DFT results

We ran GW (G₀W₀@r2SCAN) on Pb5Sn2S5Se2 (R3m) and found that its calculated smallest direct gap is 0.258 eV.

We ran HSE on ZnPdCu2 (P4/mmm, No. 123) (remark: doubtful: the cell and its end members may not have kept one structure) and found that its energy of mixing from PdCu and ZnCu in the Pm-3m structure is -184.1 meV/atom.

When Hf3Pd3Cu2AuIn3 (Imm2, No. 44) is calculated with r²SCAN, the density is 12.16 g/cm³, the mean distance to the nearest neighbour is 2.781 Å, the lattice constant a is 4.602 Å, the lattice constant b is 13.80 Å, the lattice constant c is 6.552 Å and the mean distance from Cu to its 8 nearest neighbours is 2.804 Å.

When Ca2SiO4 (P21/c) is measured, the volume is 12.38 Å³/atom (diffraction). We ran PBEsol+U on K2NiF4-type dicalcium silicate (I4/mmm, No. 139) and found that its volume is 10.5 Å³/atom.

We ran HISS on ZrPt3Si2 (P6/mmm, No. 191) and found that its calculated band gap is 0.00 eV.

When KCaSb (P4/nmm, No. 129) is calculated with MVS, the calculated smallest direct gap is 2.494 eV.

We ran SOGGA on K2HgBr2Cl2 (C2/m, No. 12) and found that its mean electronic relative permittivity is 3.373 and its long-wavelength refractive index (mean over directions) is 1.836.

When RbBaHgSb (F-43m, No. 216) is calculated with HSE, the calculated band gap is 1.24 eV.

We ran GGA-PBEsol on Be2PN3 (Cmc21) (at 10 GPa) and found that its static permittivity is 8.5.

Experimentally, unstrained ZrGeO4 (I41/a) has a volume of 10.41 Å³/atom (diffraction). We ran DFT-LDA on zirconium germanate (ZrGeO4) (Cmmm, No. 65) (-2.25% (010) biaxial strain) and found that its volume is 10.6 Å³/atom.

When AlB2P2As (Imm2, No. 44) is calculated with MACE-MPA-0 (machine-learned potential) (remark: without LO-TO splitting), the top optical phonon is 484 cm-1.

When LiCuIn2Te4 (I-42m, No. 121) is calculated with GGA-PBEsol (remark: without LO-TO splitting), the top optical phonon is 349 cm-1.

When CdAlF6 (R-3, No. 148) is calculated with r²SCAN (remark: doubtful), the density is 4.223 g/cm³, the lattice constant a is 5.005 Å and the lattice constant c is 13.78 Å.

We ran LAK on C49 zirconium disilicide (+3% uniaxial deformation along [100]) and found that its density of states within about 0.2 eV of the Fermi level is 0.253 states/eV per atom.

We ran r²SCAN on TaIrSi2 (Pmc2_1, No. 26) and found that its electron-phonon coupling constant λ is 0.466 and its electrons' mean free path at 300 K is 4.474 nm.

We ran DFT-LDA on ordered HgGe0.5Si0.5Bi2 (I-4, No. 82) and found that its density of states within about 0.2 eV of the Fermi level is 0.191 states/eV per atom.

When Pb3Ga3Ge2SbO14 (P321) is calculated with HSE, the calculated smallest direct gap is 4.081 eV.

When hafnium lead carbide MAX phase (-1.5% (0001) biaxial strain) is calculated with r²SCAN, the strain normal to the (0001) plane is 1.041 %.

When AlGaTe5 (I-4, No. 82) is calculated with HSE, the energy of formation is -0.36 eV/atom.

Measurements on unstrained GeS2 (amorphous, glass) find an optical gap of 3.2 eV (approximate). When germanium disulfide (GeS2) (Fdd2, No. 43) (+4.5% [001]/[010] shear strain) is calculated with rVV10, the calculated band gap is 2.33 eV.

When CoPtF6 (R-3, No. 148) (biaxially strained by +1.6% in the (10-10) plane, cell otherwise fixed) is calculated with HSE (remark: without LO-TO splitting), the top optical phonon is 625 cm-1.

We ran GGA-PBEsol on VBiO5 (C2/c, No. 15) (-0.75% (001) biaxial strain) and found that its calculated band gap is 0.93 eV.

When Ga3TeSe2 (Cm) (-0.5% biaxial strain in the (001) plane) is calculated with HSE06+D3(BJ), the volume is 25.2 Å³/atom.

When ordered Hf0.5Zr0.5Mo2 (F-43m, No. 216) is calculated with r²SCAN, the volume is 18.1 Å³/atom.